## Al1 Ga1 In2 Se2 Te2 in P1
PET-MAD-S 1.6 (machine-learned potential) results
E_f: -0.54 eV/atom

## Mg2 O3 Zn1 in Cc
SevenNet-0 (machine-learned potential) results
E_f: -2.25 eV/atom

## C4 Ge2 Pb1 Si5 in P3m1
MS1 results
E_f: 0.49 eV/atom

## O6 P2 Sr1 in P3̄1m
DFT (LDA) results
remark: doubtful: it includes the strain energy of another functional's geometry
E_f: -2.79 eV/atom
lab value: O6 P2 Sr1 (phase not stated): formation enthalpy -587.5 kcal/mol (derived from vapour pressure data, Knudsen effusion)

## As3 Ga3 In1 N1 in Pm
hybrid DFT (HSE06) results
E_f: -0.24 eV/atom

## Li2ZnBr2Cl2 in Cmm2
DFT (PBEsol) results
E_f: -1.47 eV/atom

## TlScF6 in R-3
DFT (PBEsol) results
E_f: -2.86 eV/atom

## Ir2 Mo1 Ti3 in Cmmm
mBEEF results
E_f: -0.81 eV/atom

## Ti2Nb4C3 in P-3m1
r²SCAN+SOC results
E_f: -0.65 eV/atom

## As1 Au1 C2 Mo4 in P6̄m2
DFT (r2SCAN) results
E_f: -0.04 eV/atom

## half-Heusler TaPtGa
DFT (PBEsol) results
E_f: -0.58 eV/atom

## La5YAu4Zn2 in I4mm
MACE-MPA-0 (machine-learned potential) results
E_f: -0.64 eV/atom

## Bi3SbS4Br4 in P1
PET-OMAD-S+D3(BJ) (machine-learned potential) results
E_f: -0.73 eV/atom

## Ti5W in P4/mmm
r²SCAN+SOC results
E_f: 0.10 eV/atom

## Mg3 S2 Se1 in Cmcm
PET-OMAD-S (machine-learned potential) results
E_f: -1.39 eV/atom

## Pt1 Sb2 in Fm3̄m
optB88-vdW results
E_f: -0.23 eV/atom
lab value: Pt1 Sb2 (Pa-3): formation enthalpy -159.6 kJ/mol, or -0.5514 eV/atom (powder, high-temperature direct synthesis calorimetry)